Calculations on In₄MgNa₂ (#166) with DFT (r2SCAN) yield an atomic volume of 25.7 Å³/atom. With DFT (r2SCAN), we obtain for AsBeSiZr (#129) an atomic volume of 15.7 Å³/atom. With DFT (r2SCAN), we obtain for LuAlB2O6 (C2/c) an atomic volume of 8.4 Å³/atom. With r²SCAN+rVV10, we obtain for CaSn3GeTe5 (Cm) an atomic volume of 31.0 Å³/atom. With DFT-PBEsol, we obtain for PdIn2Te3 (Immm) an atomic volume of 25.8 Å³/atom. Calculations on rhombohedral g-tricarbon tetranitride with r²SCAN+rVV10 yield an atomic volume of 8.7 Å³/atom. With DFT (r2SCAN), we obtain for GaHg₂LiS₄ (#121) an atomic volume of 22.9 Å³/atom. With DFT (r2SCAN), we obtain for CuKS₄Y₂ (#63) an atomic volume of 22.7 Å³/atom. Experiment gives it a volume of 22.50 Å³/atom (diffraction). With r²SCAN+rVV10, we obtain for ClMgRuY₂ (#129) (no spin) an atomic volume of 22.8 Å³/atom. With DFT-PBE, we obtain for AlZr₂ (#139) an atomic volume of 20.8 Å³/atom. With r²SCAN+rVV10, we obtain for Na₂Se₄SnSr (#42) an atomic volume of 26.0 Å³/atom. With DFT (r2SCAN), we obtain for BBeLiN₂ (#8) an atomic volume of 8.9 Å³/atom.